Calculated properties

Q: What does PET-MAD-S 1.6 (machine-learned potential) give for In2AsN (space group P-4m2) (biaxial ε_∥ = -2%, (001) plane)?
A: The mean atomic volume is 21 A^3/atom.

Task: estimate the PBE result for L12 LaPb3.
Answer: mean atomic volume 31 A^3/atom
Experiment gives LaPb3 (Pm-3m) a volume of 30.16 Å³/atom (diffraction).

Q: What does PBEsol give for SiC (space group Iba2)?
A: The mean atomic volume is 10 A^3/atom.
In experiments on SiC (27-layer polytype, R3m), the volume is 10.34 Å³/atom (diffraction).

Q: What does PET-OMat-S (machine-learned potential) give for ThGa2 (space group P6/mmm) (biaxial ε_∥ = -0.75%, (0001) plane)?
A: The mean atomic volume is 22 A^3/atom.
When unstrained ThGa2 (P6/mmm) is measured, the volume is 22.17 Å³/atom (diffraction).

Q: What does r2SCAN give for GeAs2S2Te2 (space group Imm2)?
A: The mean atomic volume is 25 A^3/atom.

Q: What does PET-OMat-S (machine-learned potential) give for ZnSiS3 (space group R3c) (+2% uniaxial strain along [0001])?
A: The mean atomic volume is 18 A^3/atom.

Q: What does PBE give for PdPBr (space group P212121) (-0.5% biaxial strain in the (100) plane)?
A: The mean atomic volume is 22 A^3/atom.

Task: estimate the PBEsol result for In3AlSb2As2 (space group C2) (biaxial ε_∥ = +1.6%, (100) plane).
Answer: mean atomic volume 30 A^3/atom

Task: estimate the PBE+U result for CaGdPtSi3 (space group Fmmm).
Answer: mean atomic volume 20 A^3/atom

Q: What does GFN1-xTB (tight binding) give for graphite (C) (space group P63/mmc) (+3% biaxial strain in the (0001) plane)?
A: The mean atomic volume is 9 A^3/atom.
Experimentally, unstrained C (P63/mmc) has a volume of 8.82 Å³/atom (diffraction).

Q: What does PET-MAD-S 1.6 (machine-learned potential) give for cotunnite HfO2 (space group Pnma) (-2.25% biaxial strain in the (100) plane)?
A: The mean atomic volume is 10 A^3/atom.
In the lab, unstrained HfO2 (P21/c) shows a volume of 11.53 Å³/atom (diffraction).

Q: What does PET-OMat-S (machine-learned potential) give for α-CsSO2F (biaxial ε_∥ = -2%, (001) plane)?
A: The mean atomic volume is 23 A^3/atom.